Simulation summary

Cu2CdSiSe2S2 in #5 / r2SCAN / energy cost of the most favourable interchange of two atoms of different species: 0.39 eV
BaFe4O7 in #176 / r2SCAN / shear modulus of elasticity: 54 GPa / tensile modulus: 144 GPa
BaCu3Se3 in #12 / r2SCAN+rVV10 / magnetic moment: 0.00 μ_B/atom
Nb2PdAl3 in #194, (11-22)-oriented surface / r2SCAN / vacuum work function: 4.34 eV
Ag8Hg3Ge4WO16 in #1 / r2SCAN / V/N: 15.1 Å³ per atom
CrGeO4 in I41md / r2SCAN / V/N: 9.4 Å³ per atom
Fe6Ti4O15 in #2 / r2SCAN+U / shear modulus of elasticity: 71 GPa / tensile modulus: 189 GPa
RbInSb in #164 / r2SCAN+rVV10 / shear modulus of elasticity: 5 GPa / tensile modulus: 12 GPa
ReRu3 in #194, (20-21)-oriented surface / r2SCAN / surface energy σ: 3.32 J/m2
Zr2Ni2In in P4/mbm, (310) surface, no spin / r2SCAN / vacuum work function: 4.10 eV
LaNdTe3 in #62 / r2SCAN+rVV10 / compression modulus: 54 GPa
ZrNb4 in #12 / r2SCAN / compression modulus: 148 GPa
KCePd6Se8 in #200 / r2SCAN / compression modulus: 83 GPa
B16PoSe15 in Cm / r2SCAN+D4 / shear modulus of elasticity: 36 GPa / tensile modulus: 86 GPa
Ca8Y7Bi8ZrSe32 in #12 / HSEsol / V/N: 27.7 Å³ per atom
ilmenite silver bismuthate / r2SCAN / V/N: 14.7 Å³ per atom [measured: volume = 14.81 Å³/atom (diffraction)]
Ba8SrAg6 in #148, neutral missing Sr atom / r2SCAN / M_tot(with vacancy) − M_tot(pristine): -0.78 Bohr magnetons
Ho3GeSi4 in #190 / r2SCAN / density ρ: 7.13 g cm⁻³ / energy relative to competing phases: 16 meV atom⁻¹ / density of states at the Fermi energy: 0.24 per eV per atom
Li5Ir3 in Fmmm / r2SCAN / magnetic moment: 0.00 μ_B/atom
Sc3MgCu4 in #166, slab: large / RPBE / E_ads(F) from RPBE: -2.621 eV
CsLaZnTe3 in #63, (010)-oriented surface / r2SCAN+rVV10 / surface energy σ: 0.28 J/m2
BaGa2Se4 in #66 / an estimate of Ce³⁺'s light (r2SCAN+U ΔSCF and a learned potential's force constants, scaled to measurement) / estimated Ce³⁺ 5d→4f emission energy: 2.86 eV
LuNiGe2 in #71 / r2SCAN / V/N: 16.9 Å³ per atom [measured: volume = 16.95 Å³/atom (293 K, diffraction)]
Cs4Cu3F10 in #12, (11-1)-oriented surface / r2SCAN+U+rVV10 / surface energy σ: 0.41 J/m2
Cu2GaTe3 in Imm2, (010) surface / r2SCAN (remark: on (010), next to Cu and Te) / E_a(H2(g) dissociative adsorption, r2SCAN): 1.48 eV / H2 dissociation TS energy (r2SCAN): 1.48 eV / r2SCAN final-state (FS) energy of H2 split into neighbouring adsorbates: 0.97 eV
Na2HgSiTe4 in I-4 / r2SCAN+rVV10 / magnetic moment: 0.00 μ_B/atom
Ta3Ga2N in P4132 / PBEsol / ΔH_f: -0.63 eV atom⁻¹
LaNiRuGe2 in #119 / r2SCAN / V/N: 18.1 Å³ per atom
MoAl4 in Cm, neutral Mo vacancy / r2SCAN / M_tot(with vacancy) − M_tot(pristine): 0.00 Bohr magnetons
Ti11HgB24 in #166, (01-12)-oriented surface / r2SCAN / vacuum work function: 3.99 eV
Cs2NaCrF6 in #166 / r2SCAN+rVV10 (remark: the magnetic order is undecided) / magnetic moment: 0.30 μ_B/atom
Gd2W4O15 in #14 / r2SCAN / V/N: 16.3 Å³ per atom